Calculated properties

Formula & Space group & Case & Theory & Result & expt. \\
\hline
C$_{4}$N$_{5}$S$_{3}$ & #2 & - & rVV10 & average volume per atom 13.6 Å3/atom & volume = 13.91 Å³/atom (293 K, diffraction) \\
Br$_{4}$FeNa$_{2}$ & #65 & FM configuration & HLE17 & magnetic moment per atom 0.57 μB/atom & - \\
ScCrO4 & I41/amd & started as Fddd & DFT (PBEsol) & enthalpy of formation -2.57 eV/atom & - \\
Mg$_{3}$S$_{4}$Zn & #215 & - & WC & ν$_{H}$ 0.257; longitudinal wave velocity of the polycrystalline aggregate 4.607 km/s; transverse sound velocity v$_{t}$ of the polycrystalline aggregate 2.634 km/s; elastic Debye temperature θ$_{D}$ 296.8 K & - \\
Hf$_{3}$S$_{5}$Se$_{5}$Ti$_{2}$ & #8 & - & rVV10 & computed band gap E$_{g}$ 0.00 eV & - \\
Ce$_{2}$CoRuSi$_{2}$ & #115 & - & DFT (PBEsol) & enthalpy of formation -0.69 eV/atom & - \\
CsK2Cr3Te6 & C2/m & spins alternating (100) planes & DFT (PBEsol) & average volume per atom 29.1 Å3/atom & - \\
Co$_{2}$Hf$_{4}$NiPt & #6 & pressurized to 5 GPa & r2SCAN meta-GGA & average volume per atom 16.0 Å3/atom & - \\